Computed values

compound; symmetry; case; method; result; experiment
LiMgMn2S4; I-4; -; r2SCAN; volume 21 Å³ per atom; -
LiYbBi; Pnma; -; r2SCAN+rVV10; "density 8.71 g/cm³; energy above competing phases -61 meV/atom; cohesive energy 3.03 eV/atom"; -
BaAl2O(BO3)2; Cm; -; r2SCAN; energy of formation -3.0 eV per atom; -
KLiAlF5; C2/c; -; PBE; volume 14 Å³ per atom; -
ordered Cs0.5Rb0.5PaSe3; Fm-3m; -; HSE06; calculated band gap 1.6 eV; -
VRe5B3; Fmm2; -; r2SCAN; bulk modulus 380 GPa; -
LuCuSn; P6_3/mmc; -; r2SCAN; "density 9.65 g/cm³; energy above competing phases 90 meV/atom; cohesive energy 4.36 eV/atom; states at Fermi level 0.32 per eV per atom"; -
Rb2HfF6; P-3m1; -; r2SCAN+rVV10; volume 17 Å³ per atom; volume 17.43 Å³/atom (diffraction)
CuFeO(AsO4); C2/c; transition: Néel; r2SCAN linear response; "Curie-Weiss temperature by linear response -309 K; magnon speed by linear response 23.8 km/s"; -
NaCuZnS2; P3m1; -; HSE06; calculated band gap 1.4 eV; -
LaAcS3; Pnma; -; HSE06; calculated band gap 1.9 eV; -
spinel Hf3N4; -; -; r2SCAN; "density 10.63 g/cm³; energy above competing phases 18 meV/atom; cohesive energy 7.32 eV/atom"; Hf3N4 (cubic (c-Hf3N4), I-43d): density 13.06 g/cm³